First-principles data

titanium vanadium oxide (TiVO3) [Pm-3m, no. 221]
functional: DFT (PBEsol)
remark: not the ground state; without LO-TO splitting
highest phonon wavenumber at q = 0 (without LO–TO splitting): 660 cm⁻¹

Hf4O4TeS3 [I4mm, no. 107]
functional: SevenNet-0+D3(BJ) (machine-learned potential)
remark: without LO-TO splitting
highest phonon wavenumber at q = 0 (without LO–TO splitting): 672 cm⁻¹

palladium sulfide (PdS) [P63/mmc, no. 194], (0001) biaxial strain, ε_∥ = +2%, ε_⊥ = 0
functional: r2SCAN meta-GGA
remark: without LO-TO splitting
highest phonon wavenumber at q = 0 (without LO–TO splitting): 194 cm⁻¹
experiment: unstrained PdS (tetragonal PdS, P42/m): highest zone-centre phonon 400.1 cm⁻¹ (ceramic, 10 K, Raman scattering)

ordered W0.75Mo0.25Mn2 [P3m1, no. 156]
functional: MACE-MPA-0 (machine-learned potential)
remark: without LO-TO splitting
highest phonon wavenumber at q = 0 (without LO–TO splitting): 276 cm⁻¹

Rh-Ni compound Rh8Ni [I4/mmm, no. 139]
functional: GFN1-xTB (tight binding)
remark: without LO-TO splitting
highest phonon wavenumber at q = 0 (without LO–TO splitting): 173 cm⁻¹

vanadium nitride (V4N) [Pm-3m, no. 221]
functional: DFT-LDA
remark: without LO-TO splitting
highest phonon wavenumber at q = 0 (without LO–TO splitting): 752 cm⁻¹

zinc hafnium oxide (ZnHfO3) [R3c, no. 161]
functional: SevenNet-0 (machine-learned potential)
remark: without LO-TO splitting
highest phonon wavenumber at q = 0 (without LO–TO splitting): 729 cm⁻¹

Ni-Pt-Zn compound NiPt5Zn4 [P4/mmm, no. 123]
functional: DFT (PBEsol)
remark: without LO-TO splitting
highest phonon wavenumber at q = 0 (without LO–TO splitting): 237 cm⁻¹

Sc6TeSe4 [C2/m, no. 12]
functional: DFT (PBEsol)
remark: without LO-TO splitting
highest phonon wavenumber at q = 0 (without LO–TO splitting): 280 cm⁻¹

LiMgLa2Ir2Si4 [C222, no. 21]
functional: PET-OMat-S (machine-learned potential)
remark: without LO-TO splitting
highest phonon wavenumber at q = 0 (without LO–TO splitting): 459 cm⁻¹

HgSiSe [P3m1, no. 156]
functional: DFT (PBEsol)
remark: without LO-TO splitting
highest phonon wavenumber at q = 0 (without LO–TO splitting): 303 cm⁻¹

W-Mo-Co compound WMo2Co [R-3m, no. 166]
functional: PET-OMat-S (machine-learned potential)
remark: without LO-TO splitting
highest phonon wavenumber at q = 0 (without LO–TO splitting): 237 cm⁻¹

ZrGeO4 [I41/amd, no. 141]
functional: DFT (PBEsol)
remark: without LO-TO splitting
highest phonon wavenumber at q = 0 (without LO–TO splitting): 882 cm⁻¹
experiment: ZrGeO4 (I41/a): highest zone-centre phonon 802 cm⁻¹ (powder, Raman spectroscopy)

ZrMo2Se2Te4 [P3m1, no. 156]
functional: rVV10
remark: without LO-TO splitting
highest phonon wavenumber at q = 0 (without LO–TO splitting): 264 cm⁻¹

Cu2HgSiS4 [I-42m, no. 121]
functional: PET-MAD-S 1.6+D3(BJ) (machine-learned potential)
remark: without LO-TO splitting
highest phonon wavenumber at q = 0 (without LO–TO splitting): 497 cm⁻¹

NpO2F2 [R-3m, no. 166], +3% strain along [11-20], no Poisson relaxation
functional: BEEF-vdW
remark: without LO-TO splitting
highest phonon wavenumber at q = 0 (without LO–TO splitting): 969 cm⁻¹

C5H5NO3S [P21/c, no. 14], pressurized to 4 GPa
functional: HSE06+D3(BJ)
remark: without LO-TO splitting
highest phonon wavenumber at q = 0 (without LO–TO splitting): 3328 cm⁻¹

Mn-Cu-In compound Mn2CuIn3 [P4/mmm, no. 123]
functional: MACE-MPA-0 (machine-learned potential)
remark: without LO-TO splitting
highest phonon wavenumber at q = 0 (without LO–TO splitting): 158 cm⁻¹

CaLaIrPt [Amm2]
functional: PET-OMat-S (machine-learned potential)
remark: without LO-TO splitting
highest phonon wavenumber at q = 0 (without LO–TO splitting): 181 cm⁻¹

barium cadmium copper oxide (BaCdCu4O6) [Pmm2, no. 25]
functional: SevenNet-0 (machine-learned potential)
remark: without LO-TO splitting
highest phonon wavenumber at q = 0 (without LO–TO splitting): 530 cm⁻¹

Ag4In3Sn2Sb [P3m1]
functional: SevenNet-l3i5 (machine-learned potential)
remark: without LO-TO splitting
highest phonon wavenumber at q = 0 (without LO–TO splitting): 141 cm⁻¹

Ru3Ag2Co7 [P3m1]
functional: PET-OMat-S (machine-learned potential)
remark: without LO-TO splitting
highest phonon wavenumber at q = 0 (without LO–TO splitting): 277 cm⁻¹

tin selenide (SnSe), freestanding sheet, +6% in-plane biaxial strain
functional: DFT (PBEsol)
remark: without LO-TO splitting
highest phonon wavenumber at q = 0 (without LO–TO splitting): 211 cm⁻¹

NbSbTe [P4/nmm, no. 129]
functional: r2SCAN meta-GGA
remark: without LO-TO splitting
highest phonon wavenumber at q = 0 (without LO–TO splitting): 200 cm⁻¹

C4H5BrClN3 [P-1, no. 2], pressurized to 1.5 GPa
functional: r2SCAN+D3(BJ)
remark: without LO-TO splitting
highest phonon wavenumber at q = 0 (without LO–TO splitting): 3522 cm⁻¹

In2TeSe [P3m1]
functional: BEEF-vdW
remark: without LO-TO splitting
highest phonon wavenumber at q = 0 (without LO–TO splitting): 196 cm⁻¹

Sr-Eu-Pd-Sn compound SrEuPd4Sn4 [P4mm, no. 99]
functional: SevenNet-l3i5 (machine-learned potential)
remark: without LO-TO splitting
highest phonon wavenumber at q = 0 (without LO–TO splitting): 171 cm⁻¹

strontium silver telluride (SrAg2Te2) [P-3m1, no. 164]
functional: HISS
remark: without LO-TO splitting
highest phonon wavenumber at q = 0 (without LO–TO splitting): 128 cm⁻¹

C22H24Te4 [P-1, no. 2]
functional: r2SCAN+D3(BJ)
remark: without LO-TO splitting
highest phonon wavenumber at q = 0 (without LO–TO splitting): 3198 cm⁻¹

InB2Al2P5 [C2221]
functional: SevenNet-0 (machine-learned potential)
remark: without LO-TO splitting
highest phonon wavenumber at q = 0 (without LO–TO splitting): 628 cm⁻¹

Sr-Ru-Al compound SrRuAl2 [Cmcm, no. 63]
functional: DFT (PBEsol)
remark: without LO-TO splitting
highest phonon wavenumber at q = 0 (without LO–TO splitting): 331 cm⁻¹

Hg2Zn5S4Se3 [R3m, no. 160]
functional: Stillinger-Weber (force field)
remark: without LO-TO splitting
highest phonon wavenumber at q = 0 (without LO–TO splitting): 451 cm⁻¹